DFT results

formula; symmetry; case; theory; remark; result; experimental value
WC-type chromium monocarbide; -; (0001)-plane biaxial strain: -1%; PBE; without LO-TO splitting; highest phonon wavenumber at q = 0 (without LO–TO splitting) 617 1/cm; -
GeBi2Te4; R3m; -; LDA; -; E_form -0.15 eV per atom; GeBi2Te4 (alloy, R-3m): formation enthalpy -114 kJ/mol (quantitative DTA)
RbAgF3; Pm-3m; +1% strain along the [111] axis, no transverse cell relaxation; r2SCAN; -; minimum optical phonon frequency ω_min at the Γ point (imaginary modes negative) 73.27 1/cm; -
In2AsSb; P3m1; under 4.5 GPa pressure; PBEsol; -; average volume per atom 28.8 Å³ per atom; -